First-principles data

## barium platinum antimonide (BaPtSb) (space group P6$_3$/mmc, No. 194)
r2SCAN+rVV10 results
V/N: 29.4 Å³/atom

## Ga$_2$InAsTe$_3$ (space group Cm, No. 8)
r2SCAN+rVV10 results
V/N: 30.1 Å³/atom

## Zr$_2$Hf$_2$B$_2$Cl$_3$ (space group P-3m1, No. 164)
r2SCAN+rVV10 results
V/N: 18.0 Å³/atom

## CaHfPt2As2 (space group P63/mmc)
DFT (r2SCAN) results
V/N: 19.6 Å³/atom

## CsSc(SO4)2 (space group P-3m1)
r2SCAN+rVV10 results
V/N: 16.6 Å³/atom

## rutile-type IrO$_2$
DFT-PBEsol results
V/N: 10.5 Å³/atom
measured: volume 10.68 Å³/atom (diffraction)

## sodium hydride (Na$_4$H$_3$) (space group R-3m, No. 166)
r2SCAN+rVV10 results
V/N: 16.6 Å³/atom

## ordered Cs$_{0.5}$Na$_{0.5}$IO$_3$ (space group R3, No. 146)
DFT (r2SCAN) results
V/N: 18.8 Å³/atom